Computed values

r²SCAN+U predicts that InVF4 [C2/c, #15] has a frequency-pressure slope of the highest phonon mode of 2.0 cm-1/GPa, a Grüneisen parameter of the highest-frequency mode of 0.12, a lowest Grüneisen parameter among modes from 50 cm-1 upward of -0.07 and a volumetric elastic modulus of 34 GPa.
r²SCAN + spin-orbit coupling gives BaAu2Te2 [I41/amd] an intrinsic conductivity per unit relaxation time (σ/τ) at T = 600 K of 4.6e-05 ×10¹⁸ per Ω m s and an intrinsic conductivity per unit relaxation time (σ/τ) at T = 900 K of 0.0045 ×10¹⁸ per Ω m s.
HSE06 + spin-orbit coupling gives electrons in BaAg2O4 [I41/a] (remark: The electrons are so heavy that they may hop rather than move in bands, which the calculation assumes) a largest ratio of power factor to scattering time at 300 K of 9.4 ×10¹⁰ W/(m K² s), a largest ratio of power factor to scattering time at 600 K of 13 ×10¹⁰ W/(m K² s) and a largest ratio of power factor to scattering time at 900 K of 16 ×10¹⁰ W/(m K² s).
DFT-r2SCAN gives CdBeSe2 [Pmc21] a wavenumber of the most intense Raman band of 182 1/cm, an area percentage of the strongest Raman peak of 28, a scattering efficiency of the strongest Raman line of 430 ×10⁻⁹ per cm per sr, a summed Raman efficiency ΣS_i (all peaks) of 1500 ×10⁻⁹ per cm per sr and a directionally averaged high-frequency permittivity of 6.08.
DFT-r2SCAN predicts that HfPtAl [P-62m, #189] has a superconducting transition temperature for μ* = 0.10 of 5.0 K and a superconducting transition temperature for μ* = 0.16 of 2.7 K.
DFT-r2SCAN predicts that Hf2(PO4)2(SO4) [Cc, #9] has a strongest infrared line wavenumber of 1025 1/cm, an IR intensity of the most intense mode of 2616 km/mol, a sum of IR intensities of 19491 km/mol and a wavenumber of the highest-lying longitudinal polar phonon of 1278 1/cm.
DFT-r2SCAN predicts that scandium niobate (ScNbO4) [C2/m, #12] has a ΔE_f of -3.3 eV/atom.
HSE06 + spin-orbit coupling gives n-type carriers in Bi3InS6 [R3m, #160] a S (600 K, doping 1e+18 cm⁻³) of -441 μV K⁻¹, a S (600 K, doping 1e+19 cm⁻³) of -245 μV K⁻¹ and a S (600 K, doping 1e+20 cm⁻³) of -74 μV K⁻¹.
DFT-r2SCAN gives La2Ag2O2TeSe [P4mm, #99] a longitudinal e_max of 0.10 C/m², a maximum longitudinal piezoelectric strain coefficient of 1.6 pC/N, a largest piezoelectric shear constant d of 2.6 pC/N, a magnitude of the piezoelectric charge constant under hydrostatic pressure of 0.8 pC/N, a largest longitudinal piezoelectric voltage constant of 10.6 mV m/N and a maximum k_t² of 0.1 %.
PBEsol + spin-orbit coupling predicts that Ba3BiO [Pm-3m, #221] has a Drude plasma frequency of 3.4 eV, a r.m.s. band velocity at the Fermi level of 0.50 ×10⁶ m/s, a N(E_F) for both spins of 0.55 per eV per atom, a λ_ep of 0.39, a transport e-ph coupling strength (λ_tr) of 0.40 and a phonon energy at which the cumulative transport electron-phonon coupling reaches half its total of 8.7 meV.
DFT-r2SCAN predicts that Bi2Si3O9 [P63/m, #176] (at a temperature of 300 K) has a median MFP of heat-carrying phonons of 54 nm, a median group speed of heat-conducting phonon modes of 2.4 km/s and a τ_median of heat-conducting phonons of 18 ps.
r²SCAN + spin-orbit coupling predicts that holes in K3AuGe4 [Pmmn, #59] (remark: The undoped crystal's own electrons and holes change the coefficient by 10 μV/K or more up to 10¹⁸ per cm³ at 900 K, and the second set's often at heavier doping and lower temperature too. Those values hang on the gap, and on giving electrons and holes the same relaxation time. r2SCAN usually makes a gap too narrow. HSE06 gives these bands a gap of 1.13 eV) has a S (300 K, doping 1e+18 cm⁻³) of 583 μV K⁻¹, a S (300 K, doping 1e+19 cm⁻³) of 384 μV K⁻¹, a S (300 K, doping 1e+20 cm⁻³) of 186 μV K⁻¹ and a S (300 K, doping 1e+21 cm⁻³) of 54 μV K⁻¹.
DFT-r2SCAN predicts that ordered GaAs0.25P0.75 [P-43m, #215] has a static dielectric constant of 12.
DFT-r2SCAN gives CaMn2PN [Cmcm, #63] a ΔE_f of -1.0 eV/atom.
DFT-r2SCAN gives KLiSe [P4/nmm] a K root mean square displacement (1D RMSD) at 298 K of 0.139 angstrom, a Li root mean square displacement (1D RMSD) at 298 K of 0.139 angstrom and a Se root mean square displacement (1D RMSD) at 298 K of 0.112 angstrom.
DFT-r2SCAN predicts that BaMg3TiN4 [Cm, #8] has a Ba root mean square displacement (1D RMSD) at 298 K of 0.082 angstrom, a Mg root mean square displacement (1D RMSD) at 298 K of 0.074 angstrom, a Ti root mean square displacement (1D RMSD) at 298 K of 0.060 angstrom and a N root mean square displacement (1D RMSD) at 298 K of 0.076 angstrom.
DFT-r2SCAN predicts that bismuth vanadate (BiVO4) [Pnna, #52] (remark: without LO-TO splitting) has a highest phonon wavenumber at q = 0 (without LO–TO splitting) of 924 1/cm. Experimentally, BiVO4 (monoclinic scheelite (clinobisvanite), C2/c) has a highest zone-centre phonon of 826 cm⁻¹ (powder, Raman spectroscopy).
PBEsol + spin-orbit coupling gives PdBi [P63/mmc] a superconducting transition temperature for μ* = 0.10 of 0.70 K and a superconducting transition temperature for μ* = 0.16 of 0.16 K.
r²SCAN + spin-orbit coupling gives holes in kilchoanite (tricalcium disilicate) (remark: The holes are so heavy that they may hop rather than move in bands, which the calculation assumes) a S (300 K, doping 1e+18 cm⁻³) of 743 μV K⁻¹, a S (300 K, doping 1e+19 cm⁻³) of 544 μV K⁻¹, a S (300 K, doping 1e+20 cm⁻³) of 347 μV K⁻¹ and a S (300 K, doping 1e+21 cm⁻³) of 155 μV K⁻¹.
DFT-r2SCAN predicts that NdAg2Si2 [I4/mmm, #139] has an a-axis resistivity at 300 K of 12 μΩ-cm and a resistivity ρ_c at T = 300 K of 14 μΩ-cm.
HSE06 + spin-orbit coupling predicts that n-type carriers in Bi3AsTe3 [P21/m, #11] has a S (600 K, doping 1e+18 cm⁻³) of -102 μV K⁻¹, a S (600 K, doping 1e+19 cm⁻³) of -106 μV K⁻¹, a S (600 K, doping 1e+20 cm⁻³) of -133 μV K⁻¹ and a S (600 K, doping 1e+21 cm⁻³) of -72 μV K⁻¹.
r²SCAN + spin-orbit coupling predicts that n-type carriers in KMgSb [P4/nmm, #129] has a largest ratio of power factor to scattering time at 300 K of 13 ×10¹⁰ W/(m K² s), a largest ratio of power factor to scattering time at 600 K of 47 ×10¹⁰ W/(m K² s) and a largest ratio of power factor to scattering time at 900 K of 88 ×10¹⁰ W/(m K² s).
DFT-r2SCAN gives Hf2TlC MAX phase a shortest Hf–C distance of 2.27 angstrom and a shortest Hf–Tl distance of 3.14 angstrom.
r²SCAN+rVV10 and r²SCAN predicts that MgGaAlTe2Se2 [P1, #1] has a longitudinal e_max of 0.20 C/m², a maximum longitudinal piezoelectric strain coefficient of 3.6 pC/N, a largest piezoelectric shear constant d of 7.3 pC/N, a magnitude of the piezoelectric charge constant under hydrostatic pressure of 0.5 pC/N, a largest longitudinal piezoelectric voltage constant of 45.1 mV m/N and a maximum k_t² of 0.7 %.